DFT results

| Formula | Space group | System | observed | Functional | Remark | Result |
|---|---|---|---|---|---|---|
| BaTiTe3 | #194 | - | - | MACE-MPA-0 (machine-learned potential) | - | volume per atom 31.8 A^3/atom |
| C54-TiSi2 | - | - | formation enthalpy = -170.9 kJ/mol (powder, high-temperature calorimetry) | PBEsol | - | formation energy from the elements -0.66 eV/atom |
| HfSnS4 | #10 | 2D sheet, 1 monolayer | - | LDA | - | ionization potential (IP) 6.70 eV |
| CsTlPb2F6 | #146 | - | - | PBE | - | unit-cell edge length a 6.901 Å; unit-cell parameter c 16.40 Å |
| GaAlPSb | #160 | neutral aluminum monovacancy, biaxially strained by -2.25% in the (0001) plane (ordered-cell indices), supercell of 28 atoms | - | PBEsol | - | electronic density of states near the Fermi level (within about 0.4 eV) 0.156 states/eV per atom |
| RhAl3 | Pm-3m | - | - | PBE | - | electronic density of states near the Fermi level (within about 0.2 eV) 0.312 states/eV per atom; mean carrier speed at the Fermi energy 6.139 10⁵ m/s |
| RuRhAgAl | #216 | iron dopant on a ruthenium site, on 1 of 8 sublattice sites | - | PBE | - | unit-cell edge length a 6.181 Å; average distance from the dopant site to its 8 nearest neighbors 2.682 Å; per-atom volume change ΔV/V0 -0.101 % |
| SrAg2Hg | #63 | (001) surface, d_slab = 7.5 Å | - | r2SCAN | - | electronic density of states near the Fermi level (within about 0.2 eV) 0.529 states/eV per atom |
| alpha-Sn | Fd-3m | (110) surface, 4.7 Å film, hydrogen-capped | - | r2SCAN+rVV10 | - | ionization potential (IP) 5.09 eV |
| ScAl3N4 | #8 | (010) surface, d_slab = 8.1 Å | - | PBE | - | EA 2.48 eV |
| WMoVS6 | Cm | - | - | LDA | doubtful: it includes the strain energy of another functional's geometry | formation energy from the elements -1.06 eV/atom |
| scheelite-type SrMoO4 | - | (001) surface, d_slab = 9.1 Å | - | PBE0@PBE | - | ionization potential (IP) 8.80 eV |